formula; space group; case; functional; remark; result; measured
amorphous InGaZnO4 generated with a cooling rate of 270 K/ps; -; In atom (bonded to 5 O at 2.04 to 2.27 Å), quenched structure 8, no defects; LAK on r²SCAN geometries; "such values missed their lab check, which had only other elements; a learned potential made the glass"; quadrupole coupling C_Q of ¹¹⁵In -273 MHz; -
OH-terminated amorphous Al2O3 (7.2 OH nm⁻²); -; "reaction O-H* + Mo(NMe2)4 → O-Mo(NMe2)3* + HNMe2 (Mo(NMe2)4 = tetrakis(dimethylamido)molybdenum) at a full inhibitor layer of bis(dimethylamino)dimethylsilane (bound by SiMe2(NMe2)2 + H* → SiC4H12N* + C2H7N; 1.8 per nm²), less one molecule per cell,, A = 1.11 nm², P = 10 Pa"; transition-state theory on r²SCAN+rVV10; "not checked against measurements; an unconfirmed saddle; its electronic state is in doubt; one patch of a glass that a learned potential made; the slab has a lower form; with estimated vibrations"; "Arrhenius activation energy of the reaction from the adsorbed state (250 °C) 0.59 eV; log10 of the prefactor of the reaction from the adsorbed state in s⁻¹ (250 °C) 13.1; log10 of the rate constant of the reaction from the adsorbed state in s⁻¹ (250 °C) 7.4"; -
AlN in the flat-layer P6_3/mmc-type hexagonal structure (planarity imposed), with Zn on 16.7% and Ta on 8.33% of cation sites; -; 0 GPa, Al36Zn8Ta4N48 quasirandom supercell, single configuration; r²SCAN+rVV10; not checked against measurements; energy relative to the wurtzite phase 203.4 meV per formula unit; -
cubic Ge1 Si1; #216; germanium recoil atom, PKA bonded to 4 Si, 144-atom supercell, T = 0 K, recoil about 3° off [100] and 52° from the direction to a bonded neighbor, impact parameter 1.8 Å with the Si atom 4.2 Å ahead, single trajectory at a PKA energy of 17.2 eV; RPBE on r²SCAN geometries; not checked against measurements; potential energy over the perfect crystal's (at the trajectory's highest frame) 13.38 eV; -
free pair of neutral vanadium and thallium atoms; -; unrestricted formalism, lowest electronic state obtained; scalar-relativistic LDA; unlike r2SCAN's; "net number of unpaired spins (1.1 Å apart) 2; net number of unpaired spins (1.3 Å apart) 4"; -
threefold-coordinated Si atom bonded to two Si and one O, close to the HfSiO4/Si(001) interface; -; 0.7 Å into the Si from interface 1, the upper (001) face of Si against HfSiO4, total charge 0, reaction: Si• + H2 → Si-H + H; r²SCAN+rVV10 + transition-state theory with a kT/h prefactor; "one path at one site in one model; the released atom ends up bonded, not free; the products have a lower arrangement; the same calculation in HSE06 missed its lab check"; "log10 of the zero-point-corrected reverse rate per second (at 125 °C) 5.8; log10 of the zero-point-corrected reverse rate per second (at 400 °C) 8.9"; -
monoclinic HfO2(001) after amination, with 3.8 bridging NH2 and 3.8 bridging OH per nm²; -; etch step *Hf + *OH + HF(g) → *Hf-F + H2O(g) (HF turning OH into H2O), 1.06 nm² surface cell; rev-vdW-DF2//r²SCAN+rVV10; "not checked against measurements; the surface is metastable, as it has a lower form"; adsorption energy before reaction (negative if bound) -0.39 eV; -
gaseous GeH3Br; -; name: bromogermane; ωB97X-D3(BJ); -; "Ge-H distance (center to ligand) 1.528 Å; Ge-Br distance 2.300 Å; Br-Ge-H angle 107 degrees; H-Ge-H angle 112 degrees"; -
rutile TiO2 with 1 Ti replaced by Al and 1 interstitial hydrogen in a supercell of 8 formula units; -; lowest-energy configuration found, (001) film under -2% biaxial strain, space group P1, ideal rutile axes with a ≤ b, single domain, constant strain, 0 K; LDA; "the same calculation in r2SCAN+rVV10 missed its lab check; undoped rutile TiO2 comes out much too soft"; "mean static permittivity 90.1; static permittivity normal to the film 101; static permittivity along a 71.0; static permittivity along b 98.2; static permittivity along c 101"; -
the aqueous conversion of [In(C6H4O2)(OH)(H2O)3] (octahedral, singlet, ligand bound by 2 phenolic O) to [In(C6H4O2)(OH)(H2O)4] (pentagonal bipyramidal, singlet, ligand bound by 2 phenolic O); -; "balanced by liquid water; ligand, in any protonation state: catecholate"; r²SCAN-D4/SMD//B3LYP-D4 with no outer waters; not checked against measurements; standard Gibbs energy change at 25 °C 18.8 kJ/mol; -
fluorosilicate glass (SiOF) with 7 atomic percent fluorine (model composition Si36F8O68); -; one H2O molecule, most stable site in a single supercell, center 2.64 Å from the nearest unperturbed host atom, shortest guest–host distance d(H–O) = 1.91 Å; r²SCAN on r²SCAN+rVV10 geometries; "not checked against measurements; the glass is a bond-switching model"; solution energy (from the free gas, negative if bound) -0.35 eV; -
orthorhombic P3 Pd3 Sr2; #71; a is the shortest and c the longest lattice vector; r2SCAN; -; "lattice constant a 4.201 Å; lattice constant b 4.242 Å; lattice constant c 34.340 Å"; a = 4.199, b = 4.212, c = 34.227 Å (diffraction, on the paper's own axes)
bcc Mo Σ5 (210)[001] symmetrical tilt grain boundary with Re impurity; -; solute at its minimum-energy site, area per solute 0.89 nm²; r2SCAN; -; "shortest Re-Mo distance from the solute 2.59 Å; Bader charge of the Re solute -0.84 e; Voronoi volume of the Re solute 15.5 Å³"; -
vapor-phase elimination of atomic F from CF3NO to give CF2NO; -; parent molecule: trifluoronitrosomethane; PBE0-D3(BJ)//ωB97X-D3(BJ); not checked against measurements; bond dissociation energy at 0 K 3.96 eV; -
gas-phase reaction Se(OMe)2 + NH3 → Se(NH2)(OMe) + MeOH; -; -; r²SCAN-D4//PBE0-D3(BJ); "not checked against measurements; the barrier from the reactants' complex may be much higher"; activation enthalpy at 298 K (one step, from separated reactants) 109.7 kJ/mol; -
clean TiN(100); -; "reaction [C4H9N]H* + Ru(EtCp)2 → [C4H9N]Ru(EtCp)* + EtCpH (Ru(EtCp)2 = bis(ethylcyclopentadienyl)ruthenium) at a full inhibitor layer of butylamine (bound by BuNH2 → C4H10N* + ½ H2; 5.6 per nm²), 1.78 nm² supercell"; rev-vdW-DF2//r²SCAN+rVV10; "not checked against measurements; a structure isn't fully relaxed; from a constrained structure, not a true saddle; its electronic state is in doubt"; activation barrier (from the adsorbed state) 7.58 eV; -